Simulation summary

Within SevenNet-0+D3(BJ) (machine-learned potential), trigonal Hf2SnS5Se (space group P3m1) is found to have a mean atomic volume of 21.9 Å³ per atom.

Within WC, trigonal GeSi3 (space group P3m1) (-2.4% equibiaxial strain in (0001)) is found to have a total energy per atom referenced to zero strain of 16.84 meV per atom and a mean in-plane stress (negative in compression) of -5.590 GPa.

cubic AgCuSb (space group F-43m) (-4.5% equibiaxial strain in (001)) was studied in PBEsol, where its electronic density of states near the Fermi level (within about 0.2 eV) equals 0.338 states/eV per atom, its average band velocity magnitude at E_F equals 9.441 10⁵ m/s and its mean in-plane stress (negative in compression) equals -4.475 GPa.

rhombohedral Ba2AgN (space group R3m) was studied in TPSS, where its calculated min. direct gap equals 0.746 eV.

When unstrained Ba2MnTeO6 (Fm-3m) is measured, the volume is 13.91 Å³/atom (diffraction). Within r²SCAN, cubic Ba2MnTeO6 (space group Fm-3m) (+0.75% equibiaxial strain in (001)) (remark: not the ground state) is found to have a mean atomic volume of 14.0 Å³ per atom.

Within SCAN0, tetragonal MgBeSn2As4 (space group I-4) is found to have a calculated bandgap of 1.93 eV.

MgHg3S4 (space group C2/m) was studied in LDA (remark: doubtful), where its hole effective mass (harmonic mean over directions) equals 0.397 m_e.

Within PBEsol, monoclinic SrMg2Zn2 (space group C2/m) (remark: without LO-TO splitting) is found to have a highest-frequency Γ mode without LO–TO splitting of 243 cm⁻¹.